First-principles data

formula & symmetry & system & functional & remark & calculated bandgap [eV] & experiment \\
\hline
ordered In0.5Al0.5P0.5Sb0.5 & Pmm2 & - & GW (G0W0 from LDA) & - & 0.51 & - \\
lutetium scandate (LuScO3) & R3m & - & rev-vdW-DF2 & doubtful: the cell isn't fully relaxed & 2.86 & - \\
ordered In0.5Ga0.5Te & - & ultrathin sheet & r2SCAN+D4 & - & 1.75 & - \\
scandium tantalate (ScTaO4) & Cmmm & (100) biaxial strain, ε = -3% & HSE & - & 4.02 & - \\
Ba3Zr2TiO9 (barium zirconium titanium oxide) & P4/mmm & uniaxial [110] strain of -0.5% & HSE & - & 3.27 & - \\
TaNbO5 (tantalum niobium oxide) & Pm & - & RPBE & - & 1.72 & - \\
cubic double perovskite strontium magnesium tungstate & - & - & GGA-PBEsol & - & 2.85 & Sr2MgWO6 (I4/m): band gap 3.6 eV (powder, diffuse reflectance) \\
Ir2Co3Ni intermetallic & C2/m & uniaxial [001] strain of +1.2% & GGA-PBE & - & 0.00 & - \\
ordered ZnIn0.5Al1.5O4 & R-3m & - & HSE & - & 4.55 & - \\
VSi (vanadium silicide) & Cmmm & - & LAK & - & 0.00 & - \\
Ba3SrH6N2Se12 & P-6 & at 2 GPa & GGA-PBE & - & 0.00 & - \\
SSeTeZn3 & P3m1 & - & GGA-PBE & - & 0.32 & - \\